* La3Ti2N3O4 in I-4m2, -3% biaxial strain in the (001) plane: PBEsol electron band mass 0.39 mₑ
* polar orthorhombic zirconia: LDA calculated direct band gap 3.922 eV; vs observed: ZrO2 (monoclinic, P21/c): smallest direct gap 5.3 eV (electron energy loss spectroscopy)
* fcc copper: PBE DOS at E_F 0.308 states/eV per atom, average Fermi velocity 10.80 10⁵ m/s, G_VRH 51.57 GPa, E_VRH 138.0 GPa, elastic stiffness c11 178.1 GPa, elastic stiffness c12 124.5 GPa; vs observed: shear modulus 48.3 GPa (293 K, 99.9% purity), Young's modulus 129.8 GPa (fcc), C11 170 GPa (fcc, single crystal, 298 K), C12 121 GPa (single crystal, 300 K)
* zinc-blende indium phosphide in F-43m, -1% uniaxial strain along [111]: PBEsol calculated energy gap 0.5 eV; vs observed: unstrained InP (F-43m): band gap 1.41 eV (direct)
* ZrSeTe in R3m: PBEsol (remark: doubtful) average DOS within approximately ±0.2 eV of the Fermi level 0.343 states/eV per atom
* GaY5N6 in Cm: PET-MAD-S 1.6 (machine-learned potential) compression modulus 122 GPa
* beta-nickel monoaluminide: PBE cell volume per atom 12 A^3/atom; vs observed: volume 11.96 Å³/atom (diffraction)
* L10 iron palladium, at 1.5 GPa: PBEsol cell volume per atom 13 A^3/atom
* VReS2Te2 in P-6m2, +0.75% biaxial strain in the (0001) plane: PBE+D3(BJ) length of lattice vector a 3.281 Å, lattice constant c 12.19 Å, ρ 8.129 g/cm^3, ⟨d_NN⟩ 2.539 Å, shortest Te–neighbor distance in the first coordination shell 2.705 Å, longest Te bond length in the first coordination shell 2.705 Å
* CrTi2ZrN4 in P2/m: PBEsol cell volume per atom 10 A^3/atom
* Heusler TiCo2Sn in Fm-3m: LDA net magnetic moment μ 0.4 Bohr magnetons per atom; vs observed: saturation moment per atom 0.49 μB
* Fe6VSi4 in R-3m: PBE largest atomic spin magnetic moment 1.720 μ_B
* Sc2GaAl2Sb5 in Imm2: SevenNet-0 (machine-learned potential) (remark: without LO-TO splitting) highest-frequency Γ mode without LO–TO splitting 279 cm-1
* Gd6Tl23B in Fm-3m: PBE+U length of lattice vector a 15.42 Å
* Ir6MoSi6 in P6/mmm: MACE-MPA-0 (machine-learned potential) wavenumber of the lowest-lying optical phonon at the Brillouin zone centre (negative if imaginary) -153.2 cm-1
* Sr2PbSnF8 in P4mm: PBE+D3 (remark: doubtful: it includes the strain energy of another functional's geometry) E_form -3.1 eV/atom